Compound, Symmetry, Case, Theory, Remark, Result, experimental value
PbHfN2, P4/nmm, on the lattice of PbTiN2, vdW-DF, -, electron effective mass m* 0.21 m_0, -
rhombohedral ordered Ge0.9Sn0.1, R3m, -, PBE, -, lowest optical phonon frequency at Γ (imaginary shown as negative) 38.63 cm^-1, -
CdGe2SiTe5, P3m1, -1.6% biaxial strain in the (0001) plane, LDA, -, atomic volume 25.7 Å^3/atom, -
hexagonal SiO2, P6222, -, PBEsol, doubtful: it includes the strain energy of another functional's geometry, relative energy E_rel (reference: P3221 structure) 5.44 meV/atom, -
In5GaSe6, -, "two-dimensional crystal, +2.4% biaxial strain in its plane", HSE06@PBE, -, calculated bandgap 1.67 eV, -
orthorhombic ZnScAlO4, Imma, on the lattice of ZnGaAlO4, MACE-MPA-0+D3(BJ) (machine-learned potential), -, bulk elastic modulus 239 GPa, -
MoSn2, P6222, -0.8% biaxial strain in the (0001) plane, SevenNet-l3i5 (machine-learned potential), doubtful: it relaxed to a cell whose proportions differ from the given one's by over 8%, lowest optical phonon frequency at Γ (imaginary shown as negative) -84.87 cm^-1, -
CdGe2I6, P-3m1, +1% biaxial strain in the (0001) plane, rev-vdW-DF2, -, reciprocal of the direction-averaged inverse hole effective mass 1.170 m_0; energy relative to the unstrained structure 0.986 meV/atom; average in-plane stress (σ_xx + σ_yy)/2 (tensile > 0) 0.443 GPa, -
In3PAs2, Imm2, -, SevenNet-l3i5 (machine-learned potential), -, bulk elastic modulus 50 GPa, -
GaTe, -, two-dimensional crystal, r2SCAN, -, lowest optical phonon frequency at Γ (imaginary shown as negative) 50.41 cm^-1, -
HfNiGe2Si2, C2, -, LDA, doubtful: it includes the strain energy of another functional's geometry, ΔE_f -0.14 eV per atom, -
B3SbAs2, Imm2, -, r2SCAN, -, atomic volume 15.1 Å^3/atom, -
orthorhombic Ta3VO8, Cmmm, -, vdW-DF-C09, -, total magnetic moment per atom 0.26 μB per atom, -
orthorhombic In2TeP, Imma, at 8 GPa, LDA (VWN), -, density of electronic states g(E) within roughly 0.2 eV on either side of the Fermi level 0.176 states/eV per atom, -
tetragonal CaAl2HfO6, P4/mmm, -, MS2, -, reciprocal of the direction-averaged inverse hole effective mass 0.814 m_0, -
NaAgS, I4/mmm, -, r2SCAN, -, atomic volume 27.5 Å^3/atom, -
Tl12NFBr8, P4/m, -, SevenNet-l3i5 (machine-learned potential), without LO-TO splitting, highest phonon wavenumber at q = 0 (without LO–TO splitting) 379 cm^-1, -
rhombohedral Al2CTe, R3m, -, PBEsol, without LO-TO splitting, highest phonon wavenumber at q = 0 (without LO–TO splitting) 686 cm^-1, -
tetragonal Li5AgO2S, P4/mmm, -0.75% uniaxial strain along [100], PBEsol, -, reciprocal of the direction-averaged inverse hole effective mass 1.118 m_0; energy relative to the unstrained structure 0.290 meV/atom; axial stress under uniaxial loading (tensile positive) -0.702 GPa, -
trigonal FeCoPt, P3m1, -, MACE-MPA-0 (machine-learned potential), -, atomic volume 13.2 Å^3/atom, -
CoIrAgCu, P3m1, -, PBE, -, "density of electronic states g(E) within roughly 0.2 eV on either side of the Fermi level 0.924 states/eV per atom; Fermi velocity averaged over the Fermi surface 3.376 10⁵ m/s; spin polarisation near the Fermi level -36.77 %; maximum spin magnetic moment on a single atom 1.839 Bohr magnetons; Drude plasma energy ħω_p averaged over directions 5.818 eV; ħω_p,ab 6.337 eV", -
tetragonal B2AlN3, I-4m2, -, MACE-MPA-0 (machine-learned potential), -, atomic volume 7.4 Å^3/atom, -
trigonal Na2TeO, P31m, -, rSCAN, -, "calculated direct gap E_g,dir 1.172 eV", -
monoclinic ordered PbSe0.5Te0.5, Pm, -1.5% biaxial strain in the (010) plane, PBE, doubtful, energy relative to the unstrained structure 3.220 meV/atom, -
LiGaS2, P21, +1.2% uniaxial strain along [100], HSE06@PBE, -, "calculated direct gap E_g,dir 3.473 eV", "LiGaS2 (Pna21): optical gap 4.02 eV (at 80 K, from a Tauc plot of absorption, on a single crystal)"
orthorhombic Al4PAs2Sb, Pmm2, -, PBEsol, -, lattice constant a 4.065 angstrom; b lattice parameter 8.149 angstrom; c lattice constant 5.723 angstrom; density ρ 3.596 g/cm^3; mean distance to the closest neighbouring atom 2.444 angstrom; minimum first-shell distance around Sb 2.610 angstrom, -
cubic TbAg2Ga, Fm-3m, -1.6% uniaxial strain along [001], PBEsol, -, density ρ 9.656 g/cm^3; mean distance to the closest neighbouring atom 2.917 angstrom; minimum first-shell distance around Ga 2.917 angstrom; first-shell Ga bond distance (max.) 2.917 angstrom; mean strain normal to the load axis 0.734 %, -
SiGe5P8, Pm, -, PBEsol, -, ΔE_f 0.20 eV per atom, -
WSeTe, -, "two-dimensional crystal, +4.5% biaxial strain in its plane", PBEsol, doubtful, E_vac − E_VBM 4.70 eV, -
2H-GaP, -, -, HSE06, -, "calculated direct gap E_g,dir 2.085 eV", "GaP (wurtzite, P63mc): band gap 2.13 eV (nanostructure, 4 K)"
orthorhombic GeTi2O6, C222, -, PBE, without LO-TO splitting, highest phonon wavenumber at q = 0 (without LO–TO splitting) 968 cm^-1, -
monoclinic Se, C2/m, at 6 GPa, r²SCAN+D3(BJ), doubtful, density of electronic states g(E) within roughly 0.2 eV on either side of the Fermi level 0.094 states/eV per atom, -